{"formula": "niobium", "sg": "Fd-3m, no. 227", "xc": "AM05", "density of states within about 0.2 eV of the Fermi level [states/eV per atom]": 1.021}
{"formula": "ordered W2.5Mo0.5Si", "sg": "P-4m2, no. 115", "xc": "r2SCAN+SOC", "density of states within about 0.2 eV of the Fermi level [states/eV per atom]": 0.424}
{"formula": "RuYPO", "sg": "P4/nmm, no. 129", "xc": "rMS-RPBEl", "density of states within about 0.2 eV of the Fermi level [states/eV per atom]": 0.304}
{"formula": "Cu2MgBaP2", "sg": "P-3m1, no. 164", "case": "+1% isotropic strain within the (11-20) plane", "xc": "LDA (VWN)", "density of states within about 0.2 eV of the Fermi level [states/eV per atom]": 0.129}
{"formula": "BaAl2Si2", "sg": "P-3m1", "xc": "SCAN+rVV10", "density of states within about 0.2 eV of the Fermi level [states/eV per atom]": 0.117}
{"formula": "Ni2PtSi4", "sg": "R-3m, no. 166", "case": "at 9 gigapascals", "xc": "BLYP", "density of states within about 0.2 eV of the Fermi level [states/eV per atom]": 0.282}
{"formula": "Zn2Pt3V", "sg": "P4/mmm, no. 123", "xc": "LDA", "density of states within about 0.2 eV of the Fermi level [states/eV per atom]": 0.523}
{"formula": "La3Al", "sg": "I4/mmm", "xc": "AM05", "density of states within about 0.2 eV of the Fermi level [states/eV per atom]": 1.247, "mean Fermi velocity [10⁵ m/s]": 3.814}
{"formula": "Nb3Se2Te4", "sg": "P3m1, no. 156", "case": "at 2 gigapascals", "xc": "rev-vdW-DF2", "density of states within about 0.2 eV of the Fermi level [states/eV per atom]": 1.009}
{"formula": "Y3IrZn2", "sg": "P4/mmm", "xc": "HSE06", "density of states within about 0.2 eV of the Fermi level [states/eV per atom]": 0.544, "elastic constant C11 [GPa]": 77.79, "elastic constant C12 [GPa]": 97.42, "elastic constant C13 [GPa]": 59.49, "elastic constant C33 [GPa]": 97.01, "elastic constant C44 [GPa]": 49.97}
{"formula": "Cu3AsSe4", "sg": "P-43m", "xc": "LDA", "density of states within about 0.2 eV of the Fermi level [states/eV per atom]": 0.408, "shear modulus (Hill average) [GPa]": 22.02, "Young's modulus (Hill average) [GPa]": 60.35, "elastic constant C11 [GPa]": 97.48, "elastic constant C12 [GPa]": 67.58, "elastic constant C44 [GPa]": 28.55, "experiment": "Cu3AsSe4 (I-42m): shear modulus = 25.2 GPa (298 K, ultrasound), Young's modulus = 70 GPa (298 K)"}
{"formula": "A15 IrMo3", "case": "ε = +2% along [111], all other strain components zero", "xc": "PBEsol", "density of states within about 0.2 eV of the Fermi level [states/eV per atom]": 1.143, "energy relative to the unstrained cell [meV/atom]": 7.957, "uniaxial stress, positive in tension [GPa]": 8.130}
{"formula": "In3CdBa", "sg": "I-4m2, no. 119", "case": "-1% uniaxial strain parallel to [100]", "xc": "HISS", "density of states within about 0.2 eV of the Fermi level [states/eV per atom]": 0.240, "energy relative to the unstrained cell [meV/atom]": 0.628, "uniaxial stress, positive in tension [GPa]": -0.703}
{"formula": "InPb", "sg": "P4/mmm", "xc": "AM05", "density of states within about 0.2 eV of the Fermi level [states/eV per atom]": 0.490, "mean Fermi velocity [10⁵ m/s]": 12.73}
{"formula": "FeLa3Sb", "sg": "P4mm, no. 99", "xc": "r2SCAN+rVV10", "density of states within about 0.2 eV of the Fermi level [states/eV per atom]": 0.778}
{"formula": "AsP", "sg": "P-3m1", "xc": "vdW-DF-C09", "remark": "doubtful: it relaxed to a cell whose proportions differ from the given one's by over 8%", "density of states within about 0.2 eV of the Fermi level [states/eV per atom]": 0.165, "mean Fermi velocity [10⁵ m/s]": 7.656}
{"formula": "AlIrFeTa", "sg": "F-43m, no. 216", "xc": "revTPSS", "density of states within about 0.2 eV of the Fermi level [states/eV per atom]": 0.395, "mean Fermi velocity [10⁵ m/s]": 3.332, "spin polarisation near the Fermi level [%]": 92.59, "largest spin moment on one atom [μB]": 1.127}
{"formula": "silver gallium telluride", "sg": "P3m1, no. 156", "case": "using the InGaTe2 cell parameters", "xc": "rVV10", "density of states within about 0.2 eV of the Fermi level [states/eV per atom]": 0.862}
{"formula": "Cu2La2GeSi", "sg": "P4mm, no. 99", "xc": "r2SCAN+SOC", "density of states within about 0.2 eV of the Fermi level [states/eV per atom]": 0.450}
{"formula": "AlB2-type CrB2", "sg": "P6/mmm", "xc": "r2SCAN+SOC", "density of states within about 0.2 eV of the Fermi level [states/eV per atom]": 0.403, "largest spin moment on one atom [μB]": 2.160, "largest orbital moment on one atom, in size [μB]": 0.011, "experiment": "ordered moment = 0.5 μB (for Cr, in a cycloidal order, by neutron scattering, on a very thin sample)"}
{"formula": "AlGaLa", "sg": "P6_3/mmc, no. 194", "xc": "r2SCAN", "density of states within about 0.2 eV of the Fermi level [states/eV per atom]": 0.512, "shear modulus (Hill average) [GPa]": 54.53, "Young's modulus (Hill average) [GPa]": 129.6, "elastic constant C11 [GPa]": 159.4, "elastic constant C12 [GPa]": 38.56, "elastic constant C13 [GPa]": 33.75}
{"formula": "ordered W0.125Mo0.875", "sg": "I4/mmm, no. 139", "xc": "WC", "density of states within about 0.2 eV of the Fermi level [states/eV per atom]": 0.604}
{"formula": "CoIrZrMg", "sg": "F-43m, no. 216", "case": "+1.5% isotropic strain within the (110) plane", "xc": "HSE06", "density of states within about 0.2 eV of the Fermi level [states/eV per atom]": 0.096, "energy relative to the unstrained cell [meV/atom]": 7.117, "mean in-plane stress, positive in tension [GPa]": 4.838}
{"formula": "Al3NiPtCoZr3", "sg": "P-6, no. 174", "xc": "LDA", "density of states within about 0.2 eV of the Fermi level [states/eV per atom]": 0.477}